Calculated properties

With HSEsol, we obtain for BaEu2ZnO5 [Pnma, orthorhombic] a computed band gap of 3.15 eV.
With HSE, we obtain for ZrGeTe4 [Cmc21] a computed band gap of 0.87 eV. Experimentally, it has an optical gap of 0.5 eV (roughly, an indirect gap, at room temperature, from a Tauc plot, on bulk flakes).
With r2SCANh, we obtain for SrGa2O4 [P21/c, monoclinic] a computed band gap of 4.75 eV. Measurements on SrGa2O4 (phase not stated) find an optical gap of 4.7 eV (optical absorption).
With vdW-DF3-opt2, we obtain for Cs2AgF4 [Cmce, orthorhombic] a computed band gap of 0.34 eV. Measurements on Cs2AgF4 (phase not stated) find an optical gap of 2.2 eV (charge-transfer absorption, optical absorption).
With QSGW with the vertex, we obtain for hexagonal Na3Sb (r2SCAN+rVV10 optimized structure) a computed band gap of 1.62 eV. Experiment gives it a band gap of 1.1 eV (α).
With LC-ωPBE, we obtain for In2BP3O12 [P63/m] (on the r2SCAN structure) a computed band gap of 11.95 eV.
Calculations on ZrI3 [Pmmn] with MS2 yield a computed band gap of 0.36 eV.
Calculations on Ba2In2Se5 [Pbca, orthorhombic] (r2SCAN+rVV10 optimized structure) with HSE yield a computed band gap of 2.35 eV.
Calculations on famatinite-type Cu3SbSe4 (using the HSE06-relaxed structure) with PBEsol with ACBN0's U's yield a computed band gap of 0.00 eV. In experiments on Cu3SbSe4 (I-42m), the band gap is 0.31 eV (300 K, reported gaps scatter widely, probably defects, absorption).
Calculations on K2Ce(PO4)2 [I41/amd, tetragonal] with revTPSS yield a computed band gap of 1.61 eV. When K2Ce(PO4)2 (P21/c) is measured, the band gap is 2.46 eV (optical absorption).
With an optimally tuned hybrid with spin-orbit coupling, we obtain for defect chalcopyrite HgGa2S4 [I-4, tetragonal] (geometry: r2SCAN) a computed band gap of 2.98 eV. When it is measured, the band gap is 2.84 eV.
Calculations on OsAl2 [I4/mmm, tetragonal] with HSE yield a computed band gap of 0.98 eV.
With DD-r2SCANH, we obtain for CsSmCdSe3 [Cmcm] (on the r2SCAN+rVV10 structure) (remark: 4f levels left out) a computed band gap of 3.67 eV. As measured, it has a band gap of 2.45 eV (single crystal, (001) face).
Calculations on LiNiPO4 [Pnma] with GGA-PBEsol yield a computed band gap of 1.25 eV. As measured, it has an optical gap of 5.1 eV (powder, main absorption edge in diffuse reflectance).
With PBE0, we obtain for Th3P4-type La3Te4 a computed band gap of 0.00 eV.
Calculations on Ba2ZnV2O8 [P21/c, monoclinic] with HSE yield a computed band gap of 5.25 eV.